DFT results

At the DFT-HSE06 level, Ce3Pt4Ge2Si2 (space group Immm) (P = 3 GPa) (remark: doubtful: the cells may be in different spin or electronic states, so their differences needn't come from the stated change) shows a magnetic moment per atom of 0.26 Bohr magnetons per atom. At the DFT-r2SCAN level, La2RhIn8 (space group P4/mmm) (+2.25% [001]/[110] shear strain) shows an average nearest-neighbor distance of 3.066 Å, a distance from rhodium to the closest atom in its first coordination shell of 2.763 Å and a first-shell Rh bond distance (max.) of 2.796 Å. At the DFT-r2SCAN level, AgAuCu4 (space group C2/m) (-0.5% uniaxial strain parallel to [010]) shows a first-shell Cu bond distance (max.) of 2.868 Å and a mean ε_trans of 0.226 %. According to revTPSS, Fe3Pt (space group Immm) has an atomic volume of 12.5 Å³ per atom. When Fe3Pt (Pm-3m) is measured, the volume is 14.49 Å³/atom (diffraction). At the DFT-r2SCAN level, In3NbO7 (space group C2221) (remark: doubtful: it includes the strain energy of another functional's geometry) shows an enthalpy of formation of -2.13 eV atom⁻¹. According to SevenNet-l3i5 (machine-learned potential), KSbF6 (space group R-3) (in the unit cell of KUF6) has an elastic stiffness constant C11 of 12.77 GPa, an elastic stiffness constant C12 of 11.80 GPa, an elastic stiffness constant C13 of 5.99 GPa, an elastic stiffness constant C33 of 10.17 GPa and an elastic stiffness constant C44 of 4.45 GPa. According to RPA@r2SCAN, Hf2ReRh (space group P4/mmm) has an enthalpy of formation of -0.71 eV atom⁻¹. According to DFT-PBEsol, CaTiAs2O8 (space group C2/m) has an absorption edge at α = 10 μm⁻¹ of 3.333 eV, a R(589 nm) of 13.93 %, a n at 589 nm of 2.191, an imaginary refractive index (589 nm) of 0.010, a n at 193 nm of 1.959 and an imaginary refractive index (193 nm) of 0.990. According to EAM (force field), TaTiPt10 (space group C2/m) has a K0 of 233 GPa. According to DFT-HSE06, Sc3Co2Zn (space group P4/mmm) (nonmagnetic calculation) has a D(E) averaged from about 0.4 eV below to about 0.4 eV above EF of 0.312 states/eV per atom and an energy difference ΔE relative to the calculation started from ferromagnetic (FM) order of 694.7 meV per Co atom. At the DFT-r2SCAN level, InAl3As2P2 (space group P3m1) shows an atomic volume of 22.9 Å³ per atom. At the HSE12+SOC level, Ti5Ir (space group P4/mmm) shows a calculated band gap of 0.00 eV. According to SG4, MgHfZnCd (space group Cm) (remark: doubtful: it includes the strain energy of another functional's geometry) has a ΔE vs. Pmmm order of -12.34 meV atom⁻¹. According to DFT-r2SCAN, Ru4SiGe (space group Pmn21) has an atomic volume of 13.4 Å³ per atom. According to MACE-MPA-0 (machine-learned potential), NiSi2 (space group Pnnm) has an enthalpy of formation of -0.20 eV atom⁻¹. In experiments on NiSi2 (Fm-3m), the formation enthalpy is -87.7 kJ/mol. At the HSE06+D3 level, AlSCl (space group R3m) shows a K0 of 23 GPa.